Calculated properties

monoclinic Ag5Al3 (space group C2/m), (1 0 0) face, 4.6 Å film
functional: HSE06
calculated band gap: 0.00 eV

LaYMg2Cd4 (space group P4/mmm)
functional: HSE06
calculated band gap: 0.00 eV

SrBiO3, (11-20)-cut slab, about 12 Å thick (on the ordered crystal's own axes), with Se for the outermost O
functional: HSE06
calculated band gap: 1.57 eV

Y2Zn6Ge3 (space group P-62m), (10-10) surface, 19.4 Å film
functional: HSE06
calculated band gap: 0.00 eV

monoclinic Pt5Cu7 (space group C2/m)
functional: r2SCAN+SOC
calculated band gap: 0.00 eV

tetragonal KCdAs (space group P4/nmm), (1 0 0) face, 4.5 Å film
functional: optB88-vdW
calculated band gap: 0.64 eV

monoclinic Sc4Ni4Ga3Si (space group P2/m)
functional: HSE06
calculated band gap: 0.00 eV

ilmenite-type zinc metagermanate
functional: TASK
calculated band gap: 4.12 eV

tetragonal Ti4CoGe3 (space group I4/mcm), (1 0 1) face, 6.6 Å film
functional: r2SCAN+rVV10
calculated band gap: 0.00 eV

cubic TaRuCoGa (space group F-43m), (1 1 0) face, 8.5 Å film
functional: HISS
calculated band gap: 0.00 eV

orthorhombic Pt5Ag (space group Cmmm), (1 0 0) face, 7.9 Å film
functional: HSE06
calculated band gap: 0.00 eV

hexagonal platinum ditelluride (space group P6_3mc), 2D form, 2 layers
functional: HSE06+D3(BJ)
remark: doubtful
calculated band gap: 0.21 eV
experimental value: PtTe2 (1T monolayer, P-3m1): band gap 0.51 eV (monolayer, film, scanning tunneling spectroscopy)

monoclinic ordered In0.6Al0.4P (space group C2/m)
functional: HSE06
calculated band gap: 0.00 eV
experimental value: In0.6Al0.4P (alloy, P63mc): band gap 2.23 eV (nanostructure, 300 K, photoluminescence)

monoclinic Sc5HfN4 (space group C2/m)
functional: PBEsol
calculated band gap: 0.00 eV

Mg4ScZn5 (space group P4/mmm)
functional: HSE06
calculated band gap: 0.00 eV

rhombohedral V2CAs2 (space group R-3m), 2D form, 1 layer
functional: PBEsol+DMFT
calculated band gap: 0.00 eV

tetragonal BaRhPtIn2 (space group P4/nmm), (1 0 0) face, 7.0 Å film
functional: HSE06
calculated band gap: 0.00 eV

rhombohedral Zn6InGa8 (space group R-3)
functional: HSEsol
calculated band gap: 0.00 eV

Pd5Ag2 (space group C2/c), (110) surface, 9.0 Å film
functional: HISS
calculated band gap: 0.00 eV

tetragonal potassium tetrahydroborate, (1 0 0) face, 9.3 Å film
functional: HISS
calculated band gap: 7.10 eV

WRuB4 (space group P-6m2), (11-20) surface, 5.8 Å film
functional: PBEsol+DMFT
calculated band gap: 0.00 eV

AuSn3Sb (space group P21/c), (010) surface, 4.5 Å film
functional: r2SCAN
calculated band gap: 0.00 eV

orthorhombic La2NiS (space group Cmcm)
functional: HSE06
calculated band gap: 0.00 eV

tetragonal Sc2Cu2In (space group P4/mbm), (1 0 1) face, 12.3 Å film
functional: HSE06
calculated band gap: 0.00 eV

Ni4Au2Sn7, (001)-cut slab, about 8 Å thick (on the ordered crystal's own axes)
functional: r2SCAN
calculated band gap: 0.00 eV

Li2HgSiSe4 (space group I-42m)
functional: optB86b-vdW
calculated band gap: 1.20 eV

CaPtAl2, (11-20)-cut slab, about 9 Å thick (on the ordered crystal's own axes), with In for the outermost Al
functional: TASK
calculated band gap: 0.00 eV

orthorhombic LaAg (space group Pnma)
functional: PBEsol
calculated band gap: 0.00 eV
experimental value: LaAg (Pm-3m): band gap 0 eV (a metal, no gap)

CrS2 (space group R3m), sheet, 4 layers
functional: LDA
calculated band gap: 0.53 eV

tetragonal SrPd2Si2 (space group I4/mmm)
functional: HSEsol
calculated band gap: 0.00 eV

orthorhombic MgNb2S4 (space group Pnnm), (1 0 0) face, 14.3 Å film
functional: HSE06
remark: doubtful: the run may have ended in a false, metastable or unconverged electronic or spin state
calculated band gap: 0.23 eV

monoclinic ordered SnPtS0.5Se3.5 (space group Cm), 2D form, 2 layers
functional: HSE03
calculated band gap: 1.47 eV